| formula | symmetry | system | functional | remark | result | experiment |
|---|---|---|---|---|---|---|
| Ni3YB4O12 | No. 155 | - | PBE+U | - | average volume per atom 10.1 Å^3/atom | - |
| ordered Zr0.5Hf0.5N | No. 187 | same cell size and shape as ZrTiN2 | r2SCAN+rVV10 | doubtful | ⟨vF⟩ 5.216 10⁵ m/s | - |
| FeNi | No. 123 | - | r2SCAN+rVV10 | - | density of states N(E) averaged over approximately EF ± 0.2 eV 0.912 states/eV per atom; spin polarization ratio near the Fermi energy -70.66 %; maximum spin magnetic moment on a single atom 2.772 μ_B | FeNi (alloy, Fm-3m): ordered moment 2.6 μB (for Fe, neutron diffuse scattering) |
| MoSSe | No. 164 | - | LDA | - | average volume per atom 18.2 Å^3/atom | - |
| Al5AgMoW | No. 123 | - | r2SCAN | - | density of states N(E) averaged over approximately EF ± 0.2 eV 0.131 states/eV per atom | - |
| BiZnK4As | No. 160 | biaxial ε∥ = +0.5%, (10-10) plane | r2SCAN | - | strain energy 0.210 meV per atom; mean in-plane stress (negative in compression) 0.164 GPa | - |
| GaSb3N4 | P-43m | - | PBEsol | - | average volume per atom 16.4 Å^3/atom | - |
| ordered NbAs0.5P0.5 | No. 7 | uniaxial [100] strain of -1.5%, laterally clamped | r2SCAN | - | ⟨dNN⟩ 2.542 angstrom; smallest first-neighbour distance of arsenic 2.550 angstrom; first-shell As bond distance (max.) 2.606 angstrom | - |
| BiVLi2O6 | No. 146 | - | AM05 | - | hole eff. mass (directional harmonic avg.) 1.440 m₀ | - |
| ordered EuCd0.5Zn0.5 | No. 123 | - | PBEsol | - | maximum spin magnetic moment on a single atom 6.562 μ_B | - |
| PbRb2ClF6 | No. 225 | - | LDA | - | average volume per atom 19.5 Å^3/atom | - |
| AlB5As6 | No. 38 | - | GFN1-xTB (tight binding) | without LO-TO splitting | highest optical phonon frequency at Γ 945 cm-1 | - |
| NbTaTiN3 | No. 107 | - | PBEsol | - | density of states N(E) averaged over approximately EF ± 0.2 eV 0.444 states/eV per atom; polarization-averaged intraband plasma energy 9.296 eV; ab-plane unscreened plasma frequency 9.772 eV; intraband plasma energy for polarisation parallel to the c axis 8.262 eV; orientation-averaged ρλ product 5.076 10⁻¹⁶ Ω m²; product of resistivity and electron mean free path in the ab plane 4.653 10⁻¹⁶ Ω m² | - |
| SnHg2 | No. 225 | - | PET-OMat-S (machine-learned potential) | - | lowest zone-center optical phonon frequency (negative if imaginary) 55.86 cm-1 | - |
| WAsBr | - | sheet, isotropic in-plane strain of +0.5% | r2SCAN | doubtful | conduction band minimum below the vacuum level 5.12 eV | - |
| ordered Al0.5In0.5Sb | No. 115 | -0.75% [001] uniaxial strain | HSE06@PBE | - | computed minimum vertical band gap 1.376 eV | - |
| Sc2YN3 | No. 164 | - | MACE-MPA-0+D3(BJ) (machine-learned potential) | without LO-TO splitting | highest optical phonon frequency at Γ 645 cm-1 | - |
| vacancy-ordered double perovskite Cs2PtCl6 | Fm-3m | -0.75% biaxial strain in the (001) plane | PBEsol | - | total (electronic + ionic) dielectric constant 5.5 | - |
| MgZn5S4Te2 | P3m1 | +3% biaxial strain in the (0001) plane | HSE06@PBE | - | computed minimum vertical band gap 1.189 eV | - |
| ordered Ta0.5Nb0.5W | No. 6 | - | SCAN | - | density of states N(E) averaged over approximately EF ± 0.4 eV 0.679 states/eV per atom | - |
| ordered Ta0.5Nb0.5C | No. 187 | P-6m2-type order, 33% pairs of dissimilar atoms | PBE | - | ΔEf -0.47 eV atom⁻¹ | - |
| VCl2 | No. 12 | under +1.5% shear between [010] and [001] | PBE+D3(BJ) | - | maximum spin magnetic moment on a single atom 2.474 μ_B; strain energy 0.123 meV per atom; shear stress σs 0.128 GPa | - |
| WTaS2Se2 | No. 156 | +2.4% [1-100] uniaxial strain | LDA | doubtful: the average over energy may be far from the value at the Fermi level itself, and can even change the other way | density of states N(E) averaged over approximately EF ± 0.4 eV 0.354 states/eV per atom | - |
| SnHfSeS3 | - | sheet, uniaxially strained by +2% along a shortest lattice vector | PBE | doubtful: the gap is so narrow that the bands may be crossed or inverted | computed E_gap 0.09 eV | - |